First-principles data

At the GGA-PBE level, Tm2Co5Sn9 (I4/mmm) shows an atomic volume of 20 A^3/atom.

According to WC, CsLaSn2S6 (No. 123) has an atomic volume of 25 A^3/atom.

At the LDA level, GaB5N4As2 (No. 156) (under 4 GPa pressure) shows an atomic volume of 10 A^3/atom.

According to r²SCAN, Zr3TiPt4Si4 (No. 6) has an atomic volume of 16 A^3/atom.

According to GGA-PBEsol, Li2TiO3 (Immm) has an atomic volume of 8 A^3/atom. Experimentally, Li2TiO3 (C2/c) has a volume of 8.86 Å³/atom (diffraction).

According to PW91, Mg2CdZnO4 (No. 99) (uniaxial [110] strain of -0.8%) has an atomic volume of 11 A^3/atom.

According to SevenNet-l3i5 (machine-learned potential), Li2BiNbS6 (No. 148) has an atomic volume of 21 A^3/atom.

According to SevenNet-l3i5 (machine-learned potential), ScInAlN3 (Imm2) has an atomic volume of 11 A^3/atom.

According to PBE+D3(BJ), TiMoSSe3 (No. 156) has an atomic volume of 20 A^3/atom.

According to r²SCAN, Au4NCl (No. 119) (under 4 GPa pressure) has an atomic volume of 18 A^3/atom.

According to PET-OMAD-S (machine-learned potential), Zr4CN3 (No. 65) (uniaxial [001] strain of -1%) has an atomic volume of 12 A^3/atom.

According to LDA, ordered Hf0.5Zr0.5C (No. 166) has an atomic volume of 12 A^3/atom.